Calculated properties

HSE06+D3 gives C10H4F2O2S in Pnma (at 1.5 GPa) a calculated energy band gap of 4.26 eV.
DFT-r2SCAN predicts that Ag7Sn in Fmmm has a near-Fermi-level density of states (DOS, window half-width ≈ 0.2 eV) of 0.230 states/eV per atom, a modulus of rigidity (Hill average) of 26.86 GPa, a modulus of elasticity (Hill average) of 73.73 GPa, a Poisson's ratio (Voigt–Reuss–Hill average) of 0.372, a longitudinal sound speed in the polycrystalline material of 3.622 km s⁻¹ and a transverse acoustic velocity v_T in polycrystalline form of 1.633 km s⁻¹.
DFT-PBEsol predicts that CaMgPd2Si2 in P-3m1 (+1% uniaxial strain along [11-20], other dimensions held) has a near-Fermi-level density of states (DOS, window half-width ≈ 0.2 eV) of 0.423 states/eV per atom, a total energy per atom referenced to zero strain of 1.114 meV/atom and an axial stress under uniaxial loading (tensile positive) of 1.835 GPa.
DFT-r2SCAN predicts that Li2HgSiSe3Te in P1 (ordered, space group P1, 50% unlike pairs) has an average volume per atom of 25.9 Å3/atom.
DFT-PBEsol gives WPt4Cu3 in I4/mmm a softest optical mode frequency at q = 0 (negative if unstable) of 74.41 cm-1.
MACE-MPA-0 (machine-learned potential) predicts that Pd2PtSn4 in C2/m has an E_f of -0.46 eV atom⁻¹.
GLLB-SC predicts that tin disulfide in Fd-3m (pressure: 1 GPa) has an electron effective mass m* of 0.44 mₑ.
DFT-r2SCAN predicts that MgSn2P2 in R-3m has an elastic stiffness c33 of 74.95 GPa, an elastic stiffness c44 of 36.12 GPa, a Poisson's ratio (Voigt–Reuss–Hill average) of 0.252, a longitudinal sound speed in the polycrystalline material of 4.493 km s⁻¹, a transverse acoustic velocity v_T in polycrystalline form of 2.586 km s⁻¹ and an elastic-constant Debye temperature T_D of 303.5 K.
PBEsol+DMFT predicts that Ru5Ir2Ni in R-3m has a maximum long-time d-shell magnetic moment in the paramagnetic phase of 0.279 Bohr magnetons, a largest unscreened (instantaneous) d-shell local moment of 1.606 Bohr magnetons and a m*/m_band of 1.281.
DFT-PBEsol gives ZnCrO2 in Cmmm a net spin moment of 0.00 μB/atom.
r2SCAN-L predicts that Cd6Au in R-3 (lattice parameters set to Cd6Cu values) has a calculated energy band gap of 0.00 eV.
rVV10 gives Hf4ZrSSe9 in P3m1 a m_h* (harmonic average over directions) of 0.314 mₑ.
PET-MAD-S 1.6 (machine-learned potential) predicts that TiWPt2Al4 in Pmm2 has a softest optical mode frequency at q = 0 (negative if unstable) of 47.73 cm-1.
r2SCAN+rVV10 gives IrTe6Cl3 in R-3c a theoretical density of 6.053 g/cm3, an average nearest-neighbor distance ⟨d_NN⟩ of 2.714 angstrom, a lattice parameter a of 14.41 angstrom, a lattice parameter c of 9.734 angstrom and an average Cl-site bond length (2 nearest neighbors) of 2.810 angstrom.
DFT-r2SCAN gives CaZrSeO6 in P312 (under biaxial strain of +1.6% in the (11-20) plane, other dimensions fixed) an electron effective mass m* of 0.58 mₑ.
PET-OMat-S (machine-learned potential) gives Hf2Si5C7 in R3m (remark: without LO-TO splitting) an ω_max(Γ) of 885 cm-1.
DFT-r2SCAN gives In4Bi in P-3m1 ([0001]–[11-20] shear strain: +3.6%) a reflectance (589 nm) of 85.47 %, a real part of the complex refractive index at 589 nm of 1.653, an extinction coefficient k at 589 nm of 6.202, a real part of the complex refractive index at 193 nm of 0.162 and an extinction coefficient k at 193 nm of 1.902.
DFT-r2SCAN gives Zr3AlC in Pm-3m (-1% isotropic strain within the (001) plane) an average volume per atom of 18.2 Å3/atom.
DFT-PBEsol gives thallium hexachlorostannate in Fm-3m a softest optical mode frequency at q = 0 (negative if unstable) of -26.72 cm-1, a mean high-frequency relative permittivity of 4.055, a static refractive index n(0) averaged over directions of 2.014 and a refractive index difference n_e − n_o of 0.000. Experimentally, it has a refractive index of 1.886 (powder, at 589 nm, grain immersion in white light).
PET-OMAD-S (machine-learned potential) gives Ga2Al2B3As7 in R3m (+1.5% isotropic strain within the (0001) plane) a total energy per atom referenced to zero strain of 4.390 meV/atom and an average of the two in-plane principal stresses (tension taken as positive) of 2.506 GPa.
DFT-PBEsol gives Cu3Fe7Ni2Pd2 in P4mm an average volume per atom of 11.7 Å3/atom.
DFT-r2SCAN predicts that Ag2CrSe2F in Pmmn (ISPIN = 1) has an average volume per atom of 17.4 Å3/atom.
DFT-r2SCAN predicts that Ni2AgCu6Sn3 in Imm2 (pressure: 20 GPa) has a lattice parameter a of 3.746 angstrom, a b lattice parameter of 3.749 angstrom, a lattice parameter c of 21.67 angstrom, a theoretical density of 10.51 g/cm3 and an average nearest-neighbor distance ⟨d_NN⟩ of 2.574 angstrom.
DFT-r2SCAN gives CoTa in Pm-3m (remark: not the ground state) a theoretical density of 13.74 g/cm3, an average nearest-neighbor distance ⟨d_NN⟩ of 2.661 angstrom, a lattice parameter a of 3.072 angstrom and an average Ta-site bond length (8 nearest neighbors) of 2.661 angstrom.